spinel magnesium orthogermanate, at 6 GPa; PBEsol; volume per atom 9.7 Å3/atom [experiment: Mg2GeO4 (Fd-3m) at ambient pressure: volume 10.01 Å³/atom (diffraction)]
Al2NP [P3m1]; vdW-DF3-opt1 (remark: doubtful: it includes the strain energy of another functional's geometry); ΔH_f -0.82 eV atom⁻¹
Ga2AlP2Sb [P3m1], at 6 GPa; r2SCAN; calculated E_g 0.33 eV
As2Sc3Se [Immm]; HSE06; calculated E_g 0.00 eV
C2GePTa4 [P-6m2]; LAK; density of states within about 0.2 eV of the Fermi energy 0.241 states/eV per atom
KMg2GaO4 [I-42m]; MACE-MPA-0 (machine-learned potential) (remark: without LO-TO splitting); maximum zone-center phonon frequency (no LO-TO splitting) 597 cm⁻¹
BrF2K3 [Immm]; PBEsol; ΔH_f -2.41 eV atom⁻¹
EuGe6Pt2Sr [Amm2]; PET-OMat-S (machine-learned potential); ΔH_f -0.64 eV atom⁻¹